According to DFT (PBE), the 2H-GeSi(11-20) surface (3.9 Å slab, dangling bonds saturated with H) has a surface formation energy with respect to the bulk and H2 molecules of 0.221 J m⁻².
At the DFT (PBEsol) level, the Ge2W(100) surface (I4/mmm) (8.3 Å thick layer) shows a surface energy σ of 2.19 J m⁻².
According to r2SCAN+D3(BJ)-ATM, BP (R-3m) has an E_f of -0.39 eV/atom. Experimentally, BP (F-43m) has a formation enthalpy of -115 kJ/mol, or -0.598 eV per atom (give or take 0.024, from β-rhombohedral boron and white phosphorus, at 298 K, by fluorine combustion calorimetry).
According to PET-OMat-S (machine-learned potential), an antimony atom occupying a zirconium lattice site in Ge3N8Zr3 (R3) (1-in-6 replacement) has a substitution energy E_sub of 5.31 eV.
At the DFT (PBE) level, L12 ZrIr3 (Pm-3m) shows an E_f of -0.74 eV/atom.
According to DFT (PBE), the RuB2-type B2Os(100) surface (5.7 Å thick layer) has a density of states N(E) averaged over approximately E_F ± 0.2 eV of 0.339 states/eV per atom.
At the DFT (PBE) level, the Co2NiSi6(101) surface (I4/mmm) (7.4 Å thick layer) shows a surface energy σ of 1.56 J m⁻².
At the rev-vdW-DF2 level, neutral lithium in an interstitial position in GeO4Zn3 (R3m) (supercell of 32 atoms) (remark: doubtful: the cells may differ in a second way, such as a distortion that only some of them made, so their differences needn't come from the stated change) shows a largest displacement of a host atom of 1.377 Å.
At the LAK level, Al2As4Ga3InN2 (Cm) (remark: doubtful: it includes the strain energy of another functional's geometry) shows an E_f of -0.39 eV/atom.
According to HSE06@PBE, the (11-20) surface of NaBiS2 (R-3m) (12.2 Å film) has an E_vac − E_CBM of 2.90 eV.
According to DFT (PBE), a phosphorus atom occupying a carbon lattice site (site 2 of 4) in C4NbSi3 (P3m1) (1-in-16 replacement) has a lattice constant a of 3.169 Å, a c lattice constant of 10.85 Å, an avg. dopant–NN distance (3 neighbors) of 2.192 Å and a relative change in mean atomic volume of 3.258 %.
At the DFT (PBEsol) level, the GeSiTi(110) surface (F222) (8.4 Å thick layer) shows a mean nearest-neighbour distance of 2.527 Å, a distance between the top and bottom atomic planes of the slab of 7.485 Å and a shortest nearest-neighbor distance of 2.487 Å.
At the DFT (PBEsol) level, a neutral Cr vacancy (site 1 of 2) in WCr3O8 (Cmmm) (24-atom cell) (remark: doubtful: the average over energy may be far from the value at the Fermi level itself, and can even change the other way) shows a spin polarization near the Fermi level of 83.01 %.
At the LAK level, the Cd2Pb3Se5(010) surface (C2/m) (12.0 Å thick layer) (remark: doubtful: it includes the strain energy of another functional's geometry) shows a surface energy σ of 0.19 J m⁻².
At the PET-OMat-S (machine-learned potential) level, a neutral nitrogen vacancy defect in nitratine (NNaO3) (R-3c) (40-atom simulation cell, with respect to the elemental phases) shows a defect formation enthalpy ΔH_f of 2.85 eV.
At the PW91 level, the (001) surface of monteponite (CdO) (20.9 Å thick layer) (remark: doubtful: it includes the strain energy of another functional's geometry) shows a surface energy σ of 0.55 J m⁻². In the lab, CdO (Fm-3m) shows a mean surface energy of 0.5 J/m² (rough surface enthalpy from heat of dissolution of powder, heat of solution calorimetry).
At the DFT (PBE) level, the BLiSe2(11-20) surface (P3m1) (3.5 Å thick layer) (remark: doubtful: it includes the strain energy of another functional's geometry) shows a surface energy σ of -0.25 J m⁻².
At the PBE+D3(BJ) level, the (11-20) surface of Mg3ZnS4 (P-6m2) (10.6 Å film) shows an E_vac − E_CBM of 3.56 eV.
According to MACE-MPA-0 (machine-learned potential), a neutral germanium vacancy defect (site 5 of 9) in Ge9Sn (Cm) (30-atom simulation cell, Sn-rich chemical potentials) has a defect formation enthalpy ΔH_f of 1.91 eV.
At the HSE06@PBE level, a freestanding sheet of HfSe4Zr (C2/m) (1L) shows a valence band maximum below the vacuum level of 5.91 eV.
According to DFT (PBEsol), CdMg2O4Zn (P4mm) has a lattice constant a of 3.107 Å, a c lattice constant of 8.784 Å, a ρ of 5.688 g/cm^3, a mean nearest-neighbour distance of 2.095 Å and a shortest nearest-neighbor distance of 2.030 Å.
At the DFT (PBEsol) level, CoIr3Si4 (Pm) shows an average bond length from Ir to its 6 closest atoms of 2.450 Å and an average bond length from Co to its 6 closest atoms of 2.363 Å.
At the DFT (PBEsol) level, a neutral copper vacancy defect in Al2Cu (P-3m1) (supercell of 27 atoms) shows an average outward relaxation of the first-neighbor shell around the defect of 0.007 Å and a largest displacement of a host atom of 0.088 Å.
According to PBE+D3(BJ), I substituting for Se in Ga4SeS3 (P3m1) (1 in 4) (remark: doubtful: the moment doesn't fit the electron count, so bands are partly filled on this k-mesh) has a total magnetic moment per cell of 0.875 μB and a highest spin moment of any atom of 0.054 μB.
At the HSE06@PBE level, a freestanding sheet of S2Se4Sn3 (R3) (layer count 2) shows a computed electronic band gap of 1.47 eV.
According to HSEsol, the InN4Sc2Y(100) surface (I-4m2) (11.6 Å thick layer) has an E_vac − E_CBM of 2.33 eV.
At the rev-vdW-DF2 level, a sheet of α-GeSe (Pnma) (2 layers) shows a mean nearest-neighbour distance of 2.560 Å, a thickness between the outermost atoms of 8.148 Å and an average interlayer distance d of 5.516 Å.
At the DFT (PBEsol) level, the (11-20) surface of wurtzite AlAs (P63mc) (10.1 Å film) shows an E_vac − E_CBM of 3.96 eV. Experimentally, AlAs (F-43m) has an electron affinity of 3.5 eV (approximate value).
According to DFT (PBEsol), the rutile O2Sn(100) surface (P42/mnm) (11.9 Å thick layer) has an E_vac − E_CBM of 6.61 eV. Experimentally, O2Sn (P42/mnm) has an electron affinity of 4.5 eV.
At the DFT (PBEsol) level, the AuCuSn2(10-10) surface (P-3m1) (11.0 Å thick layer) shows a density of states N(E) averaged over approximately E_F ± 0.2 eV of 0.469 states/eV per atom.
According to PET-OMAD-S (machine-learned potential), PSi7 (R-3m) (two solute atoms near each other) has a pair association energy (negative favors association) of 0.150 eV.
At the DFT (PBEsol) level, a hafnium atom occupying a titanium lattice site in B11 AgTi (P4/nmm) (12.5% Hf doping) shows a lattice constant a of 2.903 Å, a c lattice constant of 8.023 Å, an avg. dopant–NN distance (12 neighbors) of 2.889 Å and a relative change in mean atomic volume of 1.950 %.